At the PET-OMAD-S (machine-learned potential) level, B20 AlPt [P213, no. 198] shows a volume of 14.4 Å³/atom.

At the SevenNet-l3i5 (machine-learned potential) level, Mo2VZr [P2/m, no. 10] shows a volume of 16.7 Å³/atom.

At the DFT (PBEsol) level, CaTa2O6 [P42/mnm] shows a volume of 12.6 Å³/atom. As measured, CaTa2O6 (Pnma) has a volume of 12.41 Å³/atom (diffraction).

According to DFT (r2SCAN), Ga2PAs [P3m1] has a volume of 21.5 Å³/atom.

According to PET-MAD-S 1.6 (machine-learned potential), ordered Si2.5Ge0.5N4 [Pm, no. 6] ([100] axis strained uniaxially by -3%) has a volume of 10.5 Å³/atom.

At the PET-OMat-S (machine-learned potential) level, AlIn3NSb3 [Pmm2, no. 25] (biaxially strained by -0.5% in the (001) plane) shows a volume of 28.6 Å³/atom.

At the rev-vdW-DF2 level, BiSbSeTe2 [Cm, no. 8] shows a volume of 33.1 Å³/atom.

At the AM05 level, BGaN2 [P3m1, no. 156] shows a volume of 8.6 Å³/atom.

At the PET-OMat-S+D3(BJ) (machine-learned potential) level, Hf3ZrO8 [P-42m] (-3% uniaxial strain along [001]) shows a volume of 10.8 Å³/atom.

According to DFT (PBEsol), Ag2CuSn [Pmm2] (-1% uniaxial strain along [010]) has a volume of 16.8 Å³/atom.

At the DFT (PBE) level, hcp Ag (biaxially strained by +1.5% in the (0001) plane) shows a volume of 18.2 Å³/atom. In experiments on unstrained Ag (P63/mmc), the volume is 17.81 Å³/atom (diffraction).

At the r2SCAN+D3(BJ) level, cinnabar (HgS) [P3221, no. 154] shows a volume of 24.1 Å³/atom. When it is measured, the volume is 23.55 Å³/atom (diffraction).

At the CHGNet 0.3.0+D3(BJ) (machine-learned potential) level, H2Sb2HfO6 [P-3m1] (at 6 GPa) shows a volume of 12.4 Å³/atom.

According to DFT (PBE), CN3Nb2Ta2 [P-6m2, no. 187] has a volume of 11.1 Å³/atom.

At the MACE-MPA-0 (machine-learned potential) level, half-Heusler NiSbY shows a volume of 21.6 Å³/atom. Experimentally, NiSbY (F-43m) has a volume of 20.96 Å³/atom (diffraction).

At the SevenNet-0 (machine-learned potential) level, HfMg2O6Zr [Fm-3m, no. 225] shows a volume of 13.8 Å³/atom.

According to WC, ordered PbS0.5Se0.5 [P4/mmm, no. 123] ([001] axis strained uniaxially by +2%) has a volume of 28.0 Å³/atom.

According to DFT (PBEsol), Ag2PbSnTe4 [I-4, no. 82] (biaxially strained by -0.8% in the (001) plane) has a volume of 35.4 Å³/atom.

At the GFN1-xTB (tight binding) level, CSi7 [P-43m, no. 215] ([001] axis strained uniaxially by +3%) shows a volume of 19.1 Å³/atom.

At the PET-OMat-S (machine-learned potential) level, IrNi2RuSi4 [Pm, no. 6] shows a volume of 13.2 Å³/atom.

According to SevenNet-0 (machine-learned potential), F5InOSb [C2/m, no. 12] has a volume of 15.8 Å³/atom.

At the DFT (PBEsol) level, Ge3Si3N8 [Pm] shows a volume of 11.4 Å³/atom.

According to MACE-MPA-0 (machine-learned potential), CuPt-ordered GaAs0.5Sb0.5 ([0001] axis strained uniaxially by +3%) has a volume of 27.3 Å³/atom.

At the PBE+D3(BJ) level, beta-N4Si3 [P63/m, no. 176] (initial space group P63/m) shows a volume of 10.5 Å³/atom. In the lab, it shows a volume of 10.39 Å³/atom (150 K, diffraction).

At the DFT (r2SCAN) level, Hf2KLaO6 [Fm-3m, no. 225] (at 12 GPa) shows a volume of 13.1 Å³/atom.

According to PBE+D3(BJ), S3Se2Sn4Te3 [Pm, no. 6] ([010] axis strained uniaxially by -3.6%) has a volume of 26.3 Å³/atom.

At the DFT (r2SCAN) level, HfTiTaN3 [P-3m1] (P-3m1 order with 33% unlike pairs) shows a volume of 10.6 Å³/atom.

According to DFT (PBE), Al6Cu2Ru [Fmmm, no. 69] has a volume of 16.6 Å³/atom.

According to DFT (PBE), O2Si [P6222, no. 180] ([11-20] axis strained uniaxially by +1%) has a volume of 14.1 Å³/atom. In the lab, unstrained O2Si (P6222) shows a volume of 13.23 Å³/atom (diffraction).

At the DFT (PBE) level, InNi2Y2 [P4/mbm, no. 127] shows a volume of 20.1 Å³/atom.

At the SevenNet-l3i5 (machine-learned potential) level, O4SiZr [I-4m2, no. 119] (biaxially strained by -2.4% in the (001) plane) shows a volume of 11.6 Å³/atom. When unstrained O4SiZr (I41/amd) is measured, the volume is 10.94 Å³/atom (diffraction).

According to DFT (PBEsol), InO3Sc [C2/m, no. 12] has a volume of 12.5 Å³/atom.